* cubic lithium iodide: hybrid DFT (HSE06) computed minimum direct energy gap 5.27 eV [observed: band gap = 6.1 eV (NaCl structure)]
* ordoñezite (zinc antimonate): hybrid DFT (HSE06) computed minimum direct energy gap 2.77 eV [observed: band gap = 3.31 eV (single crystal, 295 K, UV-vis absorption edge)]
* Cs₄AsH (#15): hybrid DFT (HSE06) computed minimum direct energy gap 0.90 eV, ρ 3.60 g/cm3, energy relative to the most stable decomposition products 50 meV atom⁻¹
* wurtzite-derived Mg₂PN₃: DFT (r2SCAN) computed minimum direct energy gap 5.02 eV